Simulation summary

Compound	Space group	System	Theory	Remark	Highest phonon wavenumber at q = 0 (without LO–TO splitting) [cm⁻¹]	lab value
HfNa<sub>2</sub>Br<sub>2</sub>I<sub>4</sub>	No. 12	-	PBEsol	without LO-TO splitting	190	-
yttrium scandium aluminum nitride (YScAl<sub>2</sub>N<sub>4</sub>)	No. 12	-1.2% biaxial strain in the (010) plane	r2SCAN	without LO-TO splitting	698	-
V-Co compound VCo	No. 221	on the lattice of VRu	HSE06	without LO-TO splitting	242	-
La-Cd-Ga compound La<sub>4</sub>Cd<sub>3</sub>Ga	No. 166	on the lattice of La4Zn3Ga	PBEsol	without LO-TO splitting	144	-
Ga5AlP4As2	P3m1	+1% uniaxial strain along [11-20]	PBEsol	without LO-TO splitting	453	-
calcium gallium selenide (Ca<sub>2</sub>Ga<sub>2</sub>Se<sub>5</sub>)	No. 164	-	r²SCAN+D3(BJ)	without LO-TO splitting	337	-
CdAu<sub>2</sub>GeSe<sub>2</sub>Te<sub>2</sub>	No. 42	-	MACE-MPA-0 (machine-learned potential)	without LO-TO splitting	187	-
PdCu2	C2/m	-	r2SCAN	without LO-TO splitting	243	-
silver lithium strontium phosphide (Ag<sub>2</sub>Li<sub>2</sub>SrP<sub>2</sub>)	No. 166	-	MACE-MPA-0 (machine-learned potential)	without LO-TO splitting	382	-
copper indium diselenide	No. 156	-	PBEsol	without LO-TO splitting	226	CuInSe2 (I-42d): highest zone-centre phonon = 212 cm⁻¹ (unpolarised far-infrared reflectivity)
barium yttrium zirconium oxide (Ba<sub>2</sub>YZrO<sub>6</sub>)	No. 12	+1.2% biaxial strain in the (001) plane	PBEsol	without LO-TO splitting	702	-
NaGaIn2I6	R-3	-	r2SCAN	without LO-TO splitting	145	-
strontium peroxide	No. 63	-1% biaxial strain in the (001) plane	r2SCAN	without LO-TO splitting	900	unstrained SrO2 (I4/mmm): highest zone-centre phonon = 865 cm⁻¹ (powder, Raman)
Ir-Rh-In compound IrRhIn<sub>2</sub>	No. 123	-	PBEsol	without LO-TO splitting	204	-
Sc<sub>2</sub>CSb	No. 194	-	r2SCAN	without LO-TO splitting	535	-
Ti-Nb-In compound TiNb<sub>5</sub>In<sub>2</sub>	No. 139	-	PET-OMAD-S (machine-learned potential)	without LO-TO splitting	242	-
Rh-Pt-Ru-Al compound RhPtRuAl<sub>3</sub>	No. 99	-	PBEsol	without LO-TO splitting	400	-
Cu3Ti-type SnCu<sub>3</sub>	-	+3% shear strain between [010] and [100]	MACE-MPA-0 (machine-learned potential)	without LO-TO splitting	196	-
Ag2ZnF4	I-4	-	PBEsol	without LO-TO splitting	473	-
Ru-Cu-Al compound Ru<sub>2</sub>CuAl<sub>3</sub>	No. 38	-	PBEsol	without LO-TO splitting	464	-
AlGa<sub>4</sub>P<sub>3</sub>As<sub>2</sub>	No. 160	-	MACE-MPA-0+D3(BJ) (machine-learned potential)	without LO-TO splitting	422	-
zinc mercury oxide (ZnHgO<sub>2</sub>)	No. 15	-4.5% biaxial strain in the (001) plane, other dimensions held	r2SCAN	without LO-TO splitting	706	-
Ge7Si3	R3m	+1.6% biaxial strain in the (11-20) plane	PBEsol	without LO-TO splitting	447	-
Ag-Cd-Ga compound AgCd<sub>2</sub>Ga	No. 160	on the lattice of AgZn2Ga	PET-MAD-S 1.6 (machine-learned potential)	without LO-TO splitting	265	-